Simulation summary

## tetragonal intermetallic Fe4IrAl5 (P4/mmm, No. 123), (110) surface plane, 6.1 Å thick layer
HISS results
computed band gap: 0.00 eV

## cubic YB6 (yttrium hexaboride) (Pm-3m, No. 221), (110) surface plane, 5.8 Å thick layer
HISS results
computed band gap: 0.00 eV

## trigonal HfZr2C3 (hafnium zirconium carbide) (P-3m1, No. 164), (10-10) surface plane, 11.4 Å thick layer
HSE06 results
computed band gap: 0.00 eV

## orthorhombic HLa2LiO3 (Immm, No. 71)
PBEsol results
computed band gap: 1.81 eV

## monoclinic CsMgTlTe2 (cesium magnesium thallium telluride) (C2/m, No. 12), (010) surface plane, 7.0 Å thick layer
AM05 results
computed band gap: 1.83 eV

## Sc3C (Immm)
HSE06 results
computed band gap: 0.00 eV

## tetragonal SrS3 (strontium trisulfide) (P-421m, No. 113)
GW (G₀W₀@r²SCAN) results
computed band gap: 3.02 eV

## orthorhombic AsLaS (Pnma, No. 62), (010) surface plane, 3.9 Å thick layer
HSEsol results
computed band gap: 0.00 eV

## I2Pb3S2, (110)-oriented film, ≈12-Å-thick layer with the outermost Pb substituted by Sn, indices in the ordered crystal's lattice basis
HSE06 results
computed band gap: 2.49 eV

## cubic intermetallic RhIn2 (Fm-3m, No. 225), (111) surface plane, 14.5 Å thick layer
rMS-RPBEl results
computed band gap: 0.00 eV

## tetragonal SrScSb (strontium scandium antimonide) (P4/nmm, No. 129)
HSE06 results
computed band gap: 0.00 eV

## orthorhombic AgBiF2S (Cmcm, No. 63), (100) surface plane, 7.6 Å thick layer
WC results
remark: doubtful: the cells may differ in a second way, such as a distortion that only some of them made, so their differences needn't come from the stated change
computed band gap: 2.80 eV

## tetragonal CS3Sc4 (I4/mmm, No. 139), (100) surface plane, 12.6 Å thick layer
HSE06 results
computed band gap: 0.00 eV

## Fe2Pt2Pd5 (C2/m), (001) surface, 7.8 Å film
HSE06 results
computed band gap: 0.00 eV

## rhombohedral Nb2O3 (niobium sesquioxide) (R-3, No. 148), (0001) surface plane, 9.6 Å thick layer
N12-SX results
computed band gap: 0.95 eV

## Fe7Co (Fm-3m)
PBEsol results
remark: doubtful
computed band gap: 0.00 eV

## LuNi, (010) film, about 8 Å thick, with Sc for the outermost Lu
HSE06 results
computed band gap: 0.00 eV

## Cu3Au-type Mn3Sb, (111) surface plane, 6.5 Å thick layer
HSE06 results
computed band gap: 0.00 eV

## rhombohedral ZrTi6Sn3Si (zirconium titanium tin silicide) (R3m, No. 160)
PBEsol results
computed band gap: 0.00 eV

## rhombohedral intermetallic WCo (R-3m, No. 166), (11-20) surface plane, 5.4 Å thick layer
HSE06 results
computed band gap: 0.00 eV

## W3Mo2S10 (Cm)
HISS results
computed band gap: 1.54 eV

## monoclinic BiNSr2Zn (P21/m, No. 11), (010) surface plane, 6.3 Å thick layer
HSE06 results
computed band gap: 1.15 eV

## trigonal ordered NaSe0.75S0.25 (P3m1, No. 156)
HSE06 results
computed band gap: 1.67 eV

## Cu2GeS3 (Imm2), (100) surface, 9.4 Å film
HSE06 results
computed band gap: 1.00 eV
expt.: bulk Cu2GeS3 (Cc): band gap = 1.59 eV (exciton photoluminescence)

## cubic intermetallic CaZnSn (F-43m, No. 216), (110) surface plane, 9.3 Å thick layer
HSE06 results
computed band gap: 0.22 eV

## Ti4Ni3Ag5Al4 (P-43m)
r2SCAN results
computed band gap: 0.00 eV

## ordered Ta0.8Nb0.2C, (001)-oriented film, slab thickness of about 9 Å
HSE06 results
computed band gap: 0.00 eV

## monoclinic CGe4Si5 (Cm, No. 8), (010) surface plane, 3.7 Å thick layer
N12-SX results
computed band gap: 1.28 eV

## tetragonal intermetallic Pd5Zn4Al (P4/mmm, No. 123), (110) surface plane, 8.6 Å thick layer
HISS results
computed band gap: 0.00 eV

## Ba2AgSi, (11-20) film, about 9 Å thick (on the ordered crystal's own axes), with Zn for the outermost Ag
HSE06 results
computed band gap: 0.00 eV

## orthorhombic HMgN (Ama2, No. 40), (110) surface plane, 3.5 Å thick layer
HSE06 results
computed band gap: 3.10 eV

## monoclinic AlAsO4 (aluminium arsenate) (P21, No. 4)
AM05 results
computed band gap: 4.28 eV